{"compound": "rhombohedral Ga₇P₅As₂", "space_group": "R3m", "method": "r2SCAN", "remark": "without LO-TO splitting", "highest Γ-point phonon frequency [cm-1]": 387}
{"compound": "Cs3TeO4F", "space_group": "P-43m", "method": "SevenNet-l3i5+D3(BJ) (machine-learned potential)", "incompressibility [GPa]": 24}
{"compound": "L12 TiIr₃", "system": "biaxially strained by -1% in the (001) plane", "method": "r2SCAN", "remark": "without LO-TO splitting", "highest Γ-point phonon frequency [cm-1]": 218}
{"compound": "tetragonal Cs₂GeF₂Cl₄", "space_group": "I4/mmm", "system": "biaxially strained by +2% in the (001) plane", "method": "HSE06", "theoretical lowest direct band-gap energy E_dir [eV]": 4.687}
{"compound": "hexagonal ZrAgSn", "space_group": "P6₃mc", "method": "MACE-MPA-0 (machine-learned potential)", "incompressibility [GPa]": 87}
{"compound": "rhombohedral HgZn₃STe₃", "space_group": "R3m", "method": "r²SCAN+D3(BJ)-ATM", "heat of formation [eV per atom]": -0.48}
{"compound": "tetragonal AgTlI₄", "space_group": "I-4", "system": "3 GPa", "method": "HSE06", "theoretical E_gap [eV]": 1.36}
{"compound": "monoclinic Mg₃BiClI₂", "space_group": "Pm", "method": "LMBJ", "effective mass of electrons [m₀]": 0.30}
{"compound": "trigonal Mg₃HgZn₄Se₈", "space_group": "P3m1", "method": "PET-MAD-S 1.6 (machine-learned potential)", "heat of formation [eV per atom]": -0.99}
{"compound": "Ba3V2O8", "space_group": "R-3m", "system": "+0.75% uniaxial strain along [1-100]", "method": "PBEsol", "atomic volume [Å³ per atom]": 15.5, "experiment": "unstrained Ba3V2O8 (R-3m): volume 15.79 Å³/atom (diffraction)"}
{"compound": "rhombohedral ZrSeHCl", "space_group": "R3m", "method": "MACE-MPA-0+D3(BJ) (machine-learned potential)", "highest Γ-point phonon frequency of the simulation cell [cm-1]": 1129}
{"compound": "HfTiB4", "space_group": "Pmmm", "method": "PBEsol", "remark": "without LO-TO splitting", "highest Γ-point phonon frequency [cm-1]": 911}
{"compound": "tetragonal Al₃P₂Sb", "space_group": "I-4m2", "method": "LDA", "atomic volume [Å³ per atom]": 22.6}
{"compound": "trigonal TiHf₂O₆", "space_group": "P-31m", "method": "r²SCANh", "theoretical lowest direct band-gap energy E_dir [eV]": 3.493}
{"compound": "trigonal HfTiVN₃", "space_group": "P3m1", "system": "+1.6% biaxial (0001) strain at constant perpendicular cell length", "method": "r²SCAN+SOC", "density of electronic states g(E) within roughly 0.2 eV on either side of the Fermi level [states/eV per atom]": 0.516, "strain energy [meV atom⁻¹]": 9.343, "average in-plane stress (σxx + σyy)/2 (tensile > 0) [GPa]": 9.005}
{"compound": "hexagonal Cu₂AlGaO₄", "space_group": "P-6m2", "system": "2/2 SL", "method": "PBEsol", "Hill shear modulus [GPa]": 70.47, "Hill-averaged Young's modulus [GPa]": 186.3, "Poisson's ratio from the Hill-averaged bulk and shear moduli": 0.322, "vL (polycrystal) [km s⁻¹]": 6.840, "speed of sound (shear waves, polycrystal) [km s⁻¹]": 3.508, "θD from the mean sound velocity [K]": 535.4}
{"compound": "tetragonal La₂NiCuC", "space_group": "P4/mmm", "system": "using the La₂NiZnC cell parameters", "method": "HISS", "density of electronic states g(E) within roughly 0.2 eV on either side of the Fermi level [states/eV per atom]": 0.541, "spin polarization P close to the Fermi level [%]": 21.63, "largest local spin magnetic moment μ_spin [Bohr magnetons]": 0.378}
{"compound": "NiAs-type scandium monotelluride", "space_group": "P6₃/mmc", "method": "HSE06", "atomic volume [Å³ per atom]": 25.3}
{"compound": "hexagonal Ti₃Cu₄Si₂", "space_group": "P-62m", "system": "using the Ti₃Cu₄Ge₂ cell parameters", "method": "HSE12s", "theoretical E_gap [eV]": 0.00}
{"compound": "gamma-silicon nitride", "space_group": "Fd-3m", "system": "+3% biaxial (111) strain at constant perpendicular cell length", "method": "MACE-MPA-0 (machine-learned potential)", "strain energy [meV atom⁻¹]": 40.04, "average in-plane stress (σxx + σyy)/2 (tensile > 0) [GPa]": 23.19}
{"compound": "NiAs-type titanium arsenide", "space_group": "P6₃/mmc", "system": "+4.5% shear deformation between [11-20] and [1-100]", "method": "rMS-RPBEl", "density of electronic states g(E) within roughly 0.2 eV on either side of the Fermi level [states/eV per atom]": 0.754, "mean carrier speed at the Fermi energy [10⁵ m/s]": 3.168, "strain energy [meV atom⁻¹]": 5.757, "tangential stress [GPa]": 2.304}
{"compound": "tetragonal Sc₃Au₂Rh", "space_group": "P4/mmm", "method": "r2SCAN", "heat of formation [eV per atom]": -0.93}
{"compound": "orthorhombic TiMoCo₂", "space_group": "Cmmm", "method": "HSE06", "remark": "doubtful: it includes the strain energy of another functional's geometry", "heat of formation [eV per atom]": 0.29}
{"compound": "orthorhombic platinum silicide", "system": "ε_[001] = +1%, uniaxial", "method": "mBEEF", "density of electronic states g(E) within roughly 0.2 eV on either side of the Fermi level [states/eV per atom]": 0.225, "strain energy [meV atom⁻¹]": 1.057, "stress along the uniaxial loading direction (positive for tension) [GPa]": 2.218}